Computed values

formula & symmetry & case & theory & volume [Å³ per atom] & measured \\
\hline
SnSi2Ge3 & #156 & -1.6% biaxial strain in the (11-20) plane & PET-OMat-S (machine-learned potential) & 23.9 & - \\
cotunnite HfO2 & - & -2.25% biaxial strain in the (100) plane & DFT-PBE & 9.7 & unstrained HfO2 (P21/c): volume = 11.53 Å³/atom (diffraction) \\
Sc2RuFe3 & #194 & - & DFT-PBE & 14.6 & - \\
ordered Sn0.5Ge0.25Si0.25 & #12 & - & PET-OMAD-S (machine-learned potential) & 27.6 & - \\
Mn2SiB & #31 & - & DFT-PBEsol & 10.0 & - \\
GeSiO4 & P21/c & +0.75% uniaxial strain along [001] & rigid-ion Morse (force field) & 8.9 & - \\
Ca4NSbBr2 & #119 & at 3 GPa & revPBE+D3(BJ) & 24.2 & - \\
Ni & Fm-3m & - & DFT-r2SCAN & 10.5 & volume = 10.94 Å³/atom (diffraction) \\
MoIr & #166 & - & DFT-PBEsol & 14.6 & MoIr (Pmma): volume = 14.64 Å³/atom (diffraction) \\
Y2ScGaAlN5 & #8 & +0.75% uniaxial strain along [100] & PET-OMAD-S (machine-learned potential) & 11.7 & - \\
Pb2OS & #115 & - & DFT (LDA) & 21.5 & - \\
ordered W0.5Mo0.5O3 & #99 & at 6 GPa & DFT-PBE & 13.7 & - \\
Ga2AlP2As & #156 & - & PET-OMAD-S (machine-learned potential) & 21.0 & - \\
MgZnGaAl3O8 & #160 & - & MACE-MPA-0 (machine-learned potential) & 10.0 & - \\
monoclinic K2SnCl6 & - & - & PET-OMat-S (machine-learned potential) & 31.4 & K2SnCl6 (P4/mnc): volume = 27.61 Å³/atom (diffraction) \\
InB2N2P & #156 & - & DFT-r2SCAN & 11.1 & - \\
theta-Al2O3 & - & +1% biaxial strain in the (001) plane & PET-OMAD-S (machine-learned potential) & 9.6 & unstrained Al2O3 (C2/m): volume = 9.37 Å³/atom (diffraction) \\
tetragonal YOCl & P4/nmm & - & DFT (LDA) & 15.8 & volume = 16.75 Å³/atom (diffraction) \\
CaCo2CO & #69 & - & DFT-PBE & 14.4 & - \\
ordered W0.5Mo0.5Te2 & #11 & -0.8% biaxial strain in the (001) plane & PBE+D3(BJ) & 24.4 & - \\
AuCdGe8 & #65 & - & PW91 & 21.8 & - \\
ordered In0.5Al0.5As & #160 & at 8 GPa & PET-OMat-S (machine-learned potential) & 23.7 & - \\
InAlO3 & #161 & - & DFT-PBE & 10.6 & - \\
Sc2O3 & R3m & - & DFT-PBEsol & 12.1 & Sc2O3 (Ia-3): volume = 11.89 Å³/atom (296 K, diffraction) \\